Compound, Symmetry, System, lab value, Functional, Remark, Result
Rb2SrPb2Se4, "C2/m, no. 12", -, -, HSE, -, calculated Eg 1.66 eV
WMoGa, "I4mm, no. 107", -, -, HSE, -, Debye temperature ΘD from the average sound velocity 381.9 K
Pb2Sn4Te3Se3, "C2/m, no. 12", -, -, PBE0+SOC, -, calculated Eg 0.57 eV
CsNaLiTaS4, "I-4, no. 82", -, -, Hartree-Fock, -, transverse elastic wave velocity in the polycrystal 1.710 km/s; Debye temperature ΘD from the average sound velocity 180.9 K
SiGe5N8, "Cc, no. 9", -, -, LDA, doubtful, hole effective mass mh* harmonically averaged over directions 1.494 m0
Sc6TaO12, "R-3, no. 148", -, -, r²SCAN, -, lattice constant a 9.285 Å; lattice constant c 8.726 Å; ρ_calc 4.914 g cm⁻³; average distance from each atom to its closest neighbor 2.023 Å; average distance from Sc to its 6 nearest neighbors 2.127 Å
Hf2S, P63/mmc, -0.75% biaxial strain in the (0001) plane, -, GGA-PBEsol, -, wavenumber of the lowest-lying optical phonon at the Brillouin zone centre (negative if imaginary) 74.35 1/cm
Rb2FeBr4, "I4/mmm, no. 139", -, -, r²SCAN, not the ground state, largest atomic spin magnetic moment 3.641 μB
ScSbFe2O6, "R3, no. 146", cell parameters taken from ScSbNi2O6, -, r²SCAN, without LO-TO splitting, highest optical phonon frequency at Γ 689 1/cm
CoNiPd, "Imm2, no. 44", -, -, EAM (force field), -, VRH shear modulus G 52.80 GPa; Young's modulus (Voigt–Reuss–Hill average) 143.0 GPa; ν_VRH 0.354; aggregate compressional wave velocity VP 4.852 km/s; transverse elastic wave velocity in the polycrystal 2.307 km/s; Debye temperature ΘD from the average sound velocity 332.9 K
Ti2Cd, C2/m, -, Ti2Cd (I4/mmm): volume = 18.36 Å³/atom (diffraction), MS-B86bl, -, atomic volume 18.2 Å³ per atom
Ru3Rh2Ag, "P3m1, no. 156", -, -, GGA-PBEsol, -, atomic volume 13.9 Å³ per atom